Q: What does DFT-PBE give for Ca2PbF6 in P-3m1 (+0.5% biaxial strain in the (11-20) plane)?
A: The volume is 15 Å³ per atom.

Task: estimate the DFT-r2SCAN result for fluorite-type NiSi<sub>2</sub> (uniaxial [001] strain of -3%).
Answer: volume 13 Å³ per atom
In the lab, unstrained NiSi2 (Fm-3m) shows a volume of 13.17 Å³/atom (diffraction).

Task: estimate the DFT-PBE result for Ga<sub>2</sub>Cu in P-3m1, trigonal.
Answer: volume 16 Å³ per atom
Measurements on Ga2Cu (P4/mmm) find a volume of 15.59 Å³/atom (diffraction).

Task: estimate the DFT-PBEsol result for CdZn<sub>2</sub>O<sub>3</sub> in I-4m2, tetragonal.
Answer: volume 13 Å³ per atom

Q: What does DFT-r2SCAN give for ZrSiO<sub>4</sub> in Cmmm, orthorhombic?
A: The volume is 10 Å³ per atom.
As measured, ZrSiO4 (I41/amd) has a volume of 10.99 Å³/atom (diffraction).

Q: What does PBE+U give for CaCr<sub>4</sub>O<sub>7</sub> in C2/c, monoclinic?
A: The volume is 14 Å³ per atom.

Q: What does DFT-PBEsol give for HfTiVN<sub>3</sub> in I4mm, tetragonal (biaxially strained by -1.2% in the (001) plane)?
A: The volume is 10 Å³ per atom.

Q: What does DFT-PBE give for VAlN in P4/nmm?
A: The volume is 11 Å³ per atom.

Q: What does DFT-PBEsol give for ordered Ga<sub>0.8</sub>In<sub>0.2</sub>N in R-3m, rhombohedral (biaxially strained by -0.5% in the (0001) plane)?
A: The volume is 10 Å³ per atom.

Task: estimate the PET-OMat-S (machine-learned potential) result for NbMo in Pm-3m, cubic.
Answer: volume 17 Å³ per atom

Q: What does DFT-PBE give for ordered Hf<sub>0.5</sub>Ti<sub>0.5</sub>N in P-6m2, hexagonal?
A: The volume is 11 Å³ per atom.

Task: estimate the DFT-r2SCAN result for Mn<sub>2</sub>FeNi in P2/m, monoclinic (remark: doubtful).
Answer: volume 13 Å³ per atom

Task: estimate the DFT-r2SCAN result for ordered CdSe<sub>0.5</sub>Te<sub>0.5</sub> in F-43m, cubic.
Answer: volume 32 Å³ per atom

Task: estimate the MACE-MPA-0 (machine-learned potential) result for InGa<sub>5</sub>P<sub>3</sub>As<sub>3</sub> in Pm, monoclinic.
Answer: volume 23 Å³ per atom

Q: What does MACE-MPA-0 (machine-learned potential) give for In2PAs in R3m (-2.4% biaxial strain in the (11-20) plane)?
A: The volume is 27 Å³ per atom.

Q: What does PET-OMat-S (machine-learned potential) give for Tl2ZnBr4 in P21?
A: The volume is 37 Å³ per atom.

Task: estimate the rigid-ion Morse (force field) result for tetragonal BaTiO<sub>3</sub> in P4mm, tetragonal (biaxially strained by +1.6% in the (100) plane) (remark: doubtful).
Answer: volume 13 Å³ per atom
Measurements on unstrained BaTiO3 (P4mm) find a volume of 12.86 Å³/atom (diffraction).

Q: What does rigid-ion Morse (force field) give for ordered Mg<sub>0.5</sub>Zn<sub>0.5</sub>O in R3m, rhombohedral (biaxially strained by -0.75% in the (10-10) plane)?
A: The volume is 12 Å³ per atom.

Task: estimate the MACE-MPA-0 (machine-learned potential) result for LaFeO3 in Pm-3m.
Answer: volume 12 Å³ per atom
Measurements on LaFeO3 (Pnma) find a volume of 12.14 Å³/atom (275 K, diffraction).

Task: estimate the r2SCAN+SOC result for HfWN<sub>2</sub> in P3m1, trigonal.
Answer: volume 13 Å³ per atom

Q: What does PET-OMat-S (machine-learned potential) give for Na<sub>2</sub>CdGeO<sub>4</sub> in I-4m2, tetragonal (under 3 GPa pressure)?
A: The volume is 12 Å³ per atom.

Task: estimate the DFT-PBEsol result for ordered GaP<sub>0.5</sub>As<sub>0.5</sub> in P3m1, trigonal.
Answer: volume 21 Å³ per atom

Task: estimate the DFT-PBEsol result for rutile-type CoF<sub>2</sub>.
Answer: volume 11 Å³ per atom
Experimentally, it has a volume of 11.68 Å³/atom (diffraction).

Q: What does PET-OMat-S (machine-learned potential) give for Ba<sub>2</sub>SrTi<sub>3</sub>O<sub>9</sub> in P4/mmm, tetragonal (uniaxial [100] strain of -1.5%)?
A: The volume is 13 Å³ per atom.